Simulation summary

r²SCAN gives WScN3 (space group Ama2) a computed E_gap of 1.41 eV. HSE gives AlGa3Sb2As2 (space group Fmm2) a computed E_gap of 0.78 eV. HSE12s predicts that MoVC2 (space group R3m) has a computed E_gap of 0.00 eV. HSE predicts that InScNa2Cl6 (space group R3) (on the lattice of Na2ScInBr6) has a computed E_gap of 4.44 eV. SCAN+rVV10 gives HgPt4Cd3 (space group I4/mmm) a computed E_gap of 0.00 eV. TASK predicts that Sb2O3 (space group P21/c) (-3.6% biaxial strain in the (010) plane) has a computed E_gap of 3.32 eV. Experimentally, unstrained Sb2O3 (Fd-3m) has an optical gap of 4.0 eV (roughly, for indirect transitions, at an unstated temperature, by optical measurements). TPSS gives Nb4TiTaSi4 (space group P4/m) (+0.5% biaxial strain in the (001) plane) a computed E_gap of 0.00 eV. HISS+SOC predicts that GaInCuNaTe4 (space group I-4) (on the lattice of AgCuInGaTe4) has a computed E_gap of 1.71 eV. mBEEF gives Al3MnTiZr2 (space group P6mm) (remark: doubtful) a computed E_gap of 0.00 eV. r²SCAN+D3(BJ)-ATM predicts that La2HfZrO7 (space group Cm) (at 10 GPa) has a computed E_gap of 3.49 eV. r²SCAN predicts that GaSc6N7 (space group I4/mmm) (on the lattice of Sc6InN7) has a computed E_gap of 0.52 eV. LDA predicts that Mo2AgLaO8 (space group I-4) (at 20 GPa) has a computed E_gap of 1.81 eV. HSE predicts that Cd3ZnS3Te (space group Pm) (+1% biaxial strain in the (010) plane) has a computed E_gap of 1.56 eV. LDA predicts that Ga4Ni3CoGe4 (space group I-42m) (-2.4% uniaxial strain along [110]) has a computed E_gap of 0.00 eV. HSE06+D3(BJ) predicts that Sn4S6TeSe (space group P1) has a computed E_gap of 0.97 eV. GW (G0W0 from r²SCAN) predicts that SnGaIO6 (space group P312) has a computed E_gap of 2.56 eV.